L21 Cu2MnAl: calculated and measured properties

### Volume
| source | value | notes |
|---|---|---|
| DFT-r2SCAN | 12.88 Å³/atom | calculated |
| vdW-DF-cx | 12.63 Å³/atom | calculated |
| DFT (LDA) | 11.96 Å³/atom | calculated |
| PET-OMATPES (a learned potential that was trained on r2SCAN), at its own relaxed structure and not DFT's | 12.88 Å³/atom | calculated |
| r2SCAN+rVV10 | 12.75 Å³/atom | calculated |
| DFT-PBE | 13.04 Å³/atom | calculated |
| rev-vdW-DF2 | 12.81 Å³/atom | calculated |
| DFT-PBEsol | 12.47 Å³/atom | calculated |
| DFT-HSE06 | 13.6 Å³/atom | calculated |
| LAK | 13.52 Å³/atom | calculated |
| vdW-DF-C09 | 12.44 Å³/atom | calculated |
| PET-OMat-S (machine-learned potential) | 12.99 Å³/atom | calculated |
| TPSS | 12.65 Å³/atom | calculated |
| PBE0 | 13.58 Å³/atom | calculated |
| expt. | 13.17 Å³/atom | diffraction |

### Net moment
| source | value | notes |
|---|---|---|
| optB86b-vdW | 0.856 μB/atom | calculated |
| MS2 | 0.915 μB/atom | calculated |
| rVV10 | 0.858 μB/atom | calculated |
| OFR2 | 0.897 μB/atom | calculated |
| DFT-PBE | 0.875 μB/atom | calculated |
| DFT-PBEsol | 0.855 μB/atom | calculated |
| DFT-HSE06 | 1.038 μB/atom | calculated |
| TPSS | 0.879 μB/atom | calculated |
| SCAN | 0.94 μB/atom | calculated |
| DFT-r2SCAN | 0.945 μB/atom | calculated |
| PBE+D3 | 0.858 μB/atom | calculated |
| DFT (LDA) | 0.814 μB/atom | calculated |
| revTPSS | 0.882 μB/atom | calculated |
| TM | 0.88 μB/atom | calculated |
| expt. | 1 μB | saturation moment per atom, extrapolated to 0 K |
| expt. | 0.9 μB | saturation moment per atom |
| expt. | 1.03 μB | saturation moment per atom, L21, spontaneous magnetisation at 4.2 or 5 K |